{"formula": "Sc₂RuZn₂ (101) surface", "sg": "No. 139", "case": "6.3 Å film", "xc": "PBEsol", "density of states within about 0.2 eV of the Fermi level [states/eV per atom]": 0.789}
{"formula": "Ti4In3", "sg": "P63/m", "xc": "PET-OMat-S (machine-learned potential)", "bulk modulus [GPa]": 90}
{"formula": "β-tantalum heminitride", "case": "Cr_Ta center, 1 in 18", "xc": "PBEsol+DMFT", "largest lasting moment of a d shell in the paramagnet [μB]": 1.423, "largest instantaneous moment of a d shell [μB]": 2.455}
{"formula": "CaLaRu2Sn2", "sg": "P4mm", "xc": "PBEsol", "density of states within about 0.4 eV of the Fermi level [states/eV per atom]": 0.600}
{"formula": "TiSnS₃Se", "sg": "No. 44", "case": "Te_Se center, 1 in 6", "xc": "AM05", "density of states within about 0.4 eV of the Fermi level [states/eV per atom]": 0.252}
{"formula": "2H-ScCuO2", "sg": "P63/mmc", "case": "Si substituting for O, 25% Si", "xc": "PBEsol", "calculated gap between filled and empty levels [eV]": 0.000}
{"formula": "LaLuO₃ (lanthanum lutetium oxide)", "sg": "No. 194", "xc": "PBEsol", "elastic constant C13 [GPa]": 89.78, "elastic constant C33 [GPa]": 198.2, "elastic constant C44 [GPa]": 65.65, "Poisson's ratio (Hill average)": 0.311, "longitudinal speed of sound in a polycrystal [km/s]": 5.378, "transverse speed of sound in a polycrystal [km/s]": 2.816}
{"formula": "beta1-trinickel silicide", "case": "Ir_Ni center, 1 in 24", "xc": "optB86b-vdW", "density of states within about 0.4 eV of the Fermi level [states/eV per atom]": 0.687}
{"formula": "In₈PAs₆Sb", "sg": "No. 8", "case": "In_As× center (site 3 of 6), 32-atom cell, from the pure elements", "xc": "PBEsol", "remark": "doubtful", "formation energy [eV]": 1.70}
{"formula": "Fe₂PtNi (100) surface", "sg": "No. 119", "case": "3.7 Å film", "xc": "HSE06", "density of states within about 0.2 eV of the Fermi level [states/eV per atom]": 0.325, "spin polarisation near the Fermi level [%]": -38.61, "largest spin moment on one atom [μB]": 3.374}
{"formula": "HfFeIrGa (110) surface", "sg": "No. 216", "case": "6.5 Å film", "xc": "HSE03", "remark": "doubtful: this k-mesh is coarse for a metal", "work function [eV]": 4.44}
{"formula": "BaBiBO₄ (barium bismuth oxyborate)", "sg": "No. 2", "case": "V_B× center, 28-atom cell", "xc": "HSE06", "mean outward shift of the defect site's first shell of neighbours [Å]": 0.133, "largest shift of a host atom [Å]": 1.255}
{"formula": "Y₂Sc₂GaN₅", "sg": "No. 160", "case": "Pb_Sc center (site 2 of 2), 1 in 6", "xc": "PBEsol", "remark": "doubtful", "net spin moment of the cell [μB]": 0.401, "largest spin moment on one atom [μB]": 0.074}
{"formula": "CoOsF₆", "sg": "No. 148", "case": "Zn_Co center, 1 in 4", "xc": "PBEsol", "remark": "doubtful: two programs disagree under PBEsol", "net spin moment of the cell [μB]": 17}
{"formula": "ZrGaSe", "sg": "No. 129", "xc": "LDA", "remark": "doubtful: it includes the strain energy of another functional's geometry", "formation energy [eV/atom]": -1.04}
{"formula": "KTlO₂", "sg": "No. 166", "xc": "r2SCAN", "calculated smallest direct gap [eV]": 1.418}
{"formula": "Fe₃CoNi (112̄0) surface", "sg": "No. 160", "case": "3.7 Å film", "xc": "r2SCAN", "remark": "not the ground state", "calculated band gap [eV]": 0.00}
{"formula": "NaIBr₃", "sg": "No. 2", "xc": "PBEsol", "remark": "doubtful", "hole mass (harmonic mean over directions) [m_e]": 1.543}
{"formula": "Pd₃ZnIn₂ (110) surface", "sg": "No. 123", "case": "11.2 Å film", "xc": "HSE06", "remark": "doubtful", "density of states within about 0.2 eV of the Fermi level [states/eV per atom]": 0.307}
{"formula": "TaNiAl₂ (110) surface", "sg": "No. 123", "case": "8.0 Å film", "xc": "TASK", "density of states within about 0.2 eV of the Fermi level [states/eV per atom]": 0.403}
{"formula": "Pb₄SnSe₄Te (010) surface", "sg": "No. 8", "case": "6.5 Å film", "xc": "r2SCAN", "calculated band gap [eV]": 0.72, "measured": "bulk Pb4SnSe4Te (alloy, Fm-3m): band gap = 0.14 eV (300 K, handbook value)"}
{"formula": "AgIn₃Sb₂Te₂", "sg": "No. 115", "case": "Hg_In center (next to 2 Sb and 2 Te), 1 in 12", "xc": "LDA", "remark": "doubtful: it includes the strain energy of another functional's geometry", "substitution energy [eV]": 0.53}
{"formula": "pyrite-type plumbic oxide (001) surface", "sg": "No. 205", "case": "5.4 Å film", "xc": "r2SCAN+rVV10", "ionization potential [eV]": 7.70}
{"formula": "Hg₂SiGeO₆", "sg": "No. 148", "xc": "PBEsol", "formation energy [eV/atom]": -1.33}
{"formula": "NbMo5", "sg": "C2/m", "xc": "HSE06", "calculated band gap [eV]": 0.00}
{"formula": "Y₈Ge₃TeSe₄", "sg": "No. 166", "case": "Br_Se center (site 1 of 2), 1 in 8", "xc": "PBEsol", "substitution energy [eV]": 1.40}
{"formula": "Li₂TlAsI₆", "sg": "No. 148", "xc": "HSE06", "volume [Å³/atom]": 38.4}
{"formula": "Ta₅WRu₄ (101) surface", "sg": "No. 123", "case": "9.4 Å film", "xc": "PBEsol", "calculated band gap [eV]": 0.00}
{"formula": "MgHf₃ZrN₅", "sg": "No. 8", "xc": "r2SCAN", "calculated band gap [eV]": 0.00}
{"formula": "La₃B₄", "sg": "No. 71", "xc": "PET-OMAD-S (machine-learned potential)", "lowest optical phonon at the zone centre (negative if imaginary) [cm⁻¹]": 37.99}
{"formula": "cubic monocalcium silicate perovskite", "case": "Lu_Ca center, 1 in 8", "xc": "r2SCAN+D3(BJ)", "substitution energy [eV]": 2.98}
{"formula": "HfZr₂Ti₂N₅ (010) surface", "sg": "No. 71", "case": "8.9 Å film", "xc": "SCAN+rVV10", "density of states within about 0.2 eV of the Fermi level [states/eV per atom]": 0.487}